Simulation summary

Task: estimate the BLYP result for pyrite-type manganese diselenide.
Answer: energy of formation -0.28 eV per atom
Measurements on it find a formation enthalpy of -180.5 kJ/mol (298 K).

Task: estimate the vdW-DF3-opt2 result for scacchite (manganese dichloride).
Answer: energy of formation -1.23 eV per atom
When MnCl2 (R-3m) is measured, the formation enthalpy is -482 kJ/mol (298 K).

Task: estimate the LAK result for L12 Mn3Ir (Pm-3m, cubic).
Answer: volume 15.1 Å³ per atom

Q: What does PET-MAD (a learned potential that was trained on r²SCAN), at its own relaxed structure and not DFT's give for Mo2C (molybdenum hemicarbide) (Pbcn, orthorhombic)?
A: The volume is 12.4 Å³ per atom.

Task: estimate the PBE+U result for fluorite-type terbium(IV) oxide (4f electrons in the valence).
Answer: calculated band gap 0.00 eV
Experiment gives it a band gap of 2.0 eV (fluorite, powder, diffuse reflectance).

Q: What does vdW-DF3-opt2 give for ZrB12 (zirconium dodecaboride) (Fm-3m, cubic)?
A: The energy of formation is -0.24 eV per atom.

Task: estimate the r²SCANh result for KAg2SbS4 (I-42m) (on the r2SCAN+rVV10 structure).
Answer: calculated least direct gap 1.98 eV

Q: What does optB88-vdW give for delafossite copper indium oxide (R-3m, rhombohedral)?
A: The lattice constant a is 3.337 Å and the lattice constant c is 17.488 Å.
Experimentally, it has a = 3.292, c = 17.388 Å (diffraction).

Task: estimate the PBE0 result for CuSe3Br (Pmna, orthorhombic).
Answer: energy of formation -0.23 eV per atom

Task: estimate the r²SCANh result for zinc-blende CdTe (F-43m).
Answer: bulk modulus 41 GPa
In the lab, CdTe (F-43m) shows a bulk modulus of 43.7 GPa.

Q: What does optB86b-vdW give for α-alane (aluminium hydride)?
A: The lattice constant a is 4.416 Å and the lattice constant c is 11.836 Å.
When it is measured, a = 4.449, c = 11.804 Å (powder).

Task: estimate the HSE06 result for cubic titanium(IV) bromide.
Answer: volume 46.7 Å³ per atom
In experiments on it, the volume is 35.67 Å³/atom (diffraction).

Q: What does revPBE give for Ba3Cr2O8 (barium chromate(V)) (R-3m, rhombohedral)?
A: The spin moment of Cr is 0.73 μB.

Task: estimate the an optimally tuned hybrid with spin-orbit coupling result for CsLaP4O12 (P2_1, monoclinic) (on the r2SCAN structure).
Answer: calculated band gap 9.34 eV

Q: What does HSE06+D3 give for rock-salt YbSe (Fm-3m)?
A: The bulk modulus is 56 GPa.
In experiments on it, the bulk modulus is 61 GPa (powder, high-pressure X-ray diffraction).

Task: estimate the revPBE result for rock-salt RbF (Fm-3m).
Answer: isotropic shear modulus 11.2 GPa, isotropic Young's modulus 28.1 GPa, isotropic Poisson's ratio 0.257, elastic constant C11 35.6 GPa, elastic constant C12 11.1 GPa and elastic constant C13 11.1 GPa
When it is measured, the shear modulus is 12.7 GPa, the Young's modulus is 33.35 GPa (NaCl structure, polycrystal, 298 K, Voigt-Reuss-Hill average of single-crystal constants, from single-crystal elastic constants), the Poisson's ratio is 0.299 (NaCl structure, polycrystal, 298 K, Voigt-Reuss-Hill average of single-crystal constants, from single-crystal elastic constants), the C11 is 55.25 GPa (NaCl structure, single crystal, 298 K, adiabatic, ultrasonic) and the C12 is 12.5 GPa (rock salt, single crystal).

Task: estimate the MS2 result for KBO2 (potassium metaborate) (R-3c, rhombohedral).
Answer: volume 14.3 Å³ per atom
In experiments on it, the volume is 14.37 Å³/atom (diffraction).

Q: What does vdW-DF-cx give for rock-salt LiBr (Fm-3m)?
A: The elastic constant C33 is 53.8 GPa, the elastic constant C44 is 19.9 GPa and the elastic constant C66 is 19.9 GPa.
Experiment gives it a C44 of 19.3 GPa (NaCl structure, single crystal, 298 K, adiabatic, ultrasonic).

Q: What does HSEsol give for rocksalt potassium fluoride?
A: The isotropic shear modulus is 18.9 GPa, the isotropic Young's modulus is 48.1 GPa, the isotropic Poisson's ratio is 0.271, the elastic constant C11 is 74.1 GPa, the elastic constant C12 is 15.5 GPa and the elastic constant C13 is 15.5 GPa.
Experiment gives it a shear modulus of 17 GPa (rocksalt), a Young's modulus of 41 GPa, a Poisson's ratio of 0.28, a C11 of 65 GPa (cubic, single crystal, 298 K) and a C12 of 15.2 GPa (single crystal, 300 K).

Task: estimate the GGA-PBE result for B11 ZrAg (P4/nmm, tetragonal).
Answer: energy of formation -0.14 eV per atom

Q: What does BLYP give for Bi2MnTe4 (manganese bismuth telluride) (R-3m, rhombohedral) (remark: it relaxed far from the starting structure)?
A: The lattice constant a is 4.464 Å and the lattice constant c is 59.834 Å.
Experimentally, it has a = 4.334, c = 40.931 Å (room-temperature powder XRD).

Q: What does LDA give for thio-LISICON Li4GeS4?
A: The calculated least direct gap is 2.32 eV.
In the lab, Li4GeS4 (Pnma) shows a band gap of 4.13 eV (orthorhombic).

Q: What does BEEF-vdW give for vanadium aluminium carbide MAX phase (P6_3/mmc, hexagonal)?
A: The volume is 12.0 Å³ per atom.

Task: estimate the PBE0 result for orthorhombic stannous sulfide (Pnma, orthorhombic).
Answer: calculated band gap 1.93 eV
Experimentally, SnS (Pnma) has a band gap of 1.08 eV (orthorhombic, single crystal, 300 K, indirect, optical absorption).

Task: estimate the RPBE result for inverse spinel NiFe2O4 (Imma).
Answer: net moment 0.29 μB per atom
When NiFe2O4 (inverse spinel, Fd-3m) is measured, the saturation moment per atom is 0.329 μB (extrapolated to 0 K).

Task: estimate the PBE+D3 result for NbBr5 (niobium(V) bromide) (P-1, triclinic).
Answer: energy of formation -0.83 eV per atom
In the lab, NbBr5 (phase not stated) shows a formation enthalpy of -131.53 kcal/mol (298 K).

Q: What does rev-vdW-DF2 give for monoclinic neodymium(III) phosphate?
A: The bulk modulus is 122 GPa.
As measured, it has a bulk modulus of 127 GPa (polycrystal).

Q: What does r²SCAN give for cubic double perovskite strontium aluminum niobate (remark: of the electrons alone, at long wavelengths)?
A: The refractive index is 2.06 and the birefringence is 0.000.

Task: estimate the revPBE+D3 result for BaMnO3 (barium manganese trioxide) (P6_3mc, hexagonal).
Answer: energy of formation -2.32 eV per atom

Task: estimate the PET-OMat (a learned potential that was trained on PBE), at its own relaxed structure and not DFT's result for Heusler Cu2MnIn.
Answer: volume 14.8 Å³ per atom
Experiment gives it a volume of 15.02 Å³/atom (diffraction).

Q: What does PBE0 give for K2ZnSn2Se6 (P4/ncc)?
A: The calculated band gap is 3.28 eV.
Experimentally, K2ZnSn2Se6 (tetragonal) has a band gap of 1.71 eV.

Q: What does revPBE+D3 give for CoPS3 (C2/m)?
A: The volume is 16.1 Å³ per atom.